{"compound": "Ti2AuN", "space_group": "No. 194", "method": "GGA-PBEsol", "volume [Å³/atom]": 13.0}
{"compound": "NaY(CO3)2", "space_group": "No. 26", "method": "r²SCAN", "volume [Å³/atom]": 10.8}
{"compound": "LiMn6Zn2Ge4", "space_group": "No. 38", "method": "r²SCAN", "largest atomic moment [μB]": 3.29, "magnetisation [T]": 0.00, "size of the spin polarisation at Fermi level [%]": 0.0, "lead of parallel spins over the best other order [meV per magnetic atom]": -91.6}
{"compound": "hexagonal Gd2O2S", "method": "GGA-PBE", "shear modulus [GPa]": 59.3, "Young's modulus [GPa]": 151}
{"compound": "NaLu2TaO4F4", "space_group": "No. 82", "method": "r²SCAN", "density [g/cm³]": 7.75, "energy above competing phases [meV/atom]": 41, "cohesive energy [eV/atom]": 6.41}
{"compound": "NiPtSi2S2", "space_group": "No. 4", "method": "r²SCAN", "theoretical band gap [eV]": 0.84}
{"compound": "CoV2O6", "space_group": "No. 2", "method": "PBEsol, on the structure from r²SCAN+U", "electronic permittivity in PBEsol": 7.61}
{"compound": "NaLi2NbO4", "space_group": "No. 62", "method": "HSE", "formation energy [eV/atom]": -2.41}
{"compound": "MnFeCl6", "space_group": "P1", "method": "r²SCAN+U+rVV10", "volume [Å³/atom]": 23.2}
{"compound": "Cs3Au3Sb2", "space_group": "No. 166", "system": "gap: HSE06, wavelength: 589, thickness: 500", "method": "r²SCAN+rVV10", "theoretical Kane energy of the transition across the least direct gap [eV]": 1.19}
{"compound": "VPoCl6", "space_group": "No. 146", "method": "r²SCAN+U", "largest atomic moment [μB]": 2.50, "magnetisation [T]": 0.00, "lead of parallel spins over the best other order [meV per magnetic atom]": -1}
{"compound": "CsRbGa2S4", "space_group": "No. 5", "method": "GGA-PBE", "volume [Å³/atom]": 31.9}
{"compound": "calcite-type InBO3", "space_group": "R-3c", "measured": "band gap 5.4 eV (powder)", "method": "HSE", "theoretical band gap [eV]": 4.71}
{"compound": "Ti6OsIr", "space_group": "Pm-3", "method": "GGA-PBE", "density [g/cm³]": 8.80, "cohesive energy [eV/atom]": 6.37, "states at Fermi level [per eV per atom]": 1.26}
{"compound": "Li2Ga2O(BO3)2", "space_group": "No. 15", "method": "HSE", "formation energy [eV/atom]": -2.28}
{"compound": "PdICl", "space_group": "No. 7", "method": "r²SCAN+rVV10", "formation energy [eV/atom]": -0.46}
{"compound": "Cu3Mn2O6", "space_group": "No. 12", "method": "r²SCAN+rVV10", "volume [Å³/atom]": 10.1}
{"compound": "Ba4Zn2Fe2O9", "space_group": "No. 5", "method": "r²SCAN", "formation energy [eV/atom]": -2.26}
{"compound": "EuZrSe3", "space_group": "No. 62", "method": "r²SCAN", "theoretical band gap [eV]": 0.00}
{"compound": "Li2NiW2O8", "space_group": "No. 2", "method": "r²SCAN", "formation energy [eV/atom]": -2.23}
{"compound": "CoPd", "space_group": "No. 62", "measured": "CoPd (alloy, Fm-3m): saturation moment per atom 1.165 μB (magnetic induction)", "method": "GGA-PBE", "magnetic moment [μB/atom]": 1.13}
{"compound": "akimotoite (MgSiO3)", "space_group": "No. 148", "measured": "MgSiO3 (enstatite, Pbca): band gap 8.8 eV (300 K, normal-incidence specular reflectance)", "method": "r²SCAN", "theoretical band gap [eV]": 7.10}
{"compound": "Cs4NaNi3O8", "space_group": "No. 38", "method": "r²SCAN", "magnetic moment [μB/atom]": 0.00}
{"compound": "CoBrCl", "space_group": "No. 31", "method": "r²SCAN+U", "largest atomic moment [μB]": 2.65, "magnetisation [T]": 0.00, "lead of parallel spins over the best other order [meV per magnetic atom]": -30}